Calculated properties

- CN4Ta2V3 (space group #156): MACE-MPA-0 (machine-learned potential) volume per atom 10 Å3/atom
- BaAgAuSe2 (space group Cmme), on the lattice of BaAgAuS2: B1WC computed smallest valence-to-conduction band gap at the same k-point 1.408 eV
- tungsten sulfide (WS2) (space group #166): r2SCAN+D3(BJ) unit-cell edge length a 3.203 Å, density 7.659 g cm⁻³, ⟨dNN⟩ 2.416 Å, mean bond length at the W site for 6-fold coordination 2.416 Å; vs expt.: WS2 (P63/mmc): density = 7.51 g/cm³
- InGaAsSb (space group Pmm2), -1.5% uniaxial strain along [100]: r²SCAN distance from Ga to its farthest first-shell neighbor 2.644 Å, average strain perpendicular to the loading direction 0.373 %
- MgS (space group R3m): AM05 volume per atom 23 Å3/atom; vs expt.: MgS (Fm-3m): volume = 17.61 Å³/atom (diffraction)
- K2HfF4BrCl (space group Cm), at 3 GPa: N12-SX computed band-gap energy 6.7 eV
- TiSi2C3 (space group P3m1): HSE06 computed band-gap energy 1.6 eV
- Zr2ZnGa5 intermetallic (space group #65): PET-MAD-S 1.6 (machine-learned potential) formation energy -0.4 eV atom⁻¹
- BiMg2O6Sb (space group #148): PBEsol incompressibility 147 GPa
- rhombohedral Al4C3, [1-100] axis strained uniaxially by -1%: HSE06 computed band-gap energy 2.1 eV; vs expt.: unstrained Al4C3 (R-3m): band gap = 3.0 eV (approximate value)
- V3Ru intermetallic (space group #71): r2SCAN+SOC mean density of states in a window of roughly ±0.2 eV centred on EF 0.617 states/eV per atom, mean Fermi velocity ⟨vF⟩ 4.409 10⁵ m/s
- LaIr2 (space group Fd-3m): PBEsol lowest optical phonon frequency at Γ (imaginary shown as negative) 57.21 1/cm
- ZrAu4 intermetallic (space group #87), fixed TiAu4 cell: r²SCAN (remark: without LO-TO splitting) highest phonon wavenumber at q = 0 (without LO–TO splitting) 194 1/cm
- ordered GaP0.5Sb0.5 (space group #160), (0001) biaxial strain, ε = -2.4%: r²SCAN (remark: without LO-TO splitting) highest phonon wavenumber at q = 0 (without LO–TO splitting) 364 1/cm
- cadmium zinc oxide (CdZn2O3) (space group #157), fixed MgZn2O3 cell: CAM-B3LYP computed band-gap energy 5.0 eV
- ordered CuBr1.5Cl0.5 (space group #6): rVV10 average Cu-site bond length (4 nearest neighbors) 2.417 Å
- ordered Zr1.5Ti0.5ZnN (space group #6): optPBE-vdW formation energy -1.0 eV atom⁻¹
- ordered Li0.5Rb0.5NaSe (space group #99): r²SCAN volume per atom 28 Å3/atom
- ordered Mg0.75Hg0.25S (space group #65), strained +5.4% in shear between [100] and [010]: HSE06 computed smallest valence-to-conduction band gap at the same k-point 1.125 eV, E(ε) − E(0) 7.736 meV/atom, shear stress τ 2.476 GPa
- AsSc2Se (space group #166), fixed Sc2AsS cell: PBEsol ρ0λ within the basal plane 13.02 10⁻¹⁶ Ω m², c-axis resistivity scaling figure of merit (ρ0λ) 13.83 10⁻¹⁶ Ω m²
- CdPb3S2Se2 (space group #160), -4.5% strain along [11-20], no Poisson relaxation: r²SCAN (remark: without LO-TO splitting) highest phonon wavenumber at q = 0 (without LO–TO splitting) 252 1/cm
- LaLu3Ag4O4 (space group I4mm): PBEsol formation energy -2.0 eV atom⁻¹
- BSe (space group R-3m): HSE06 (remark: doubtful: it includes the strain energy of another functional's geometry) formation energy -0.2 eV atom⁻¹
- Ni3SnN (space group Pm-3m): LAK volume per atom 12 Å3/atom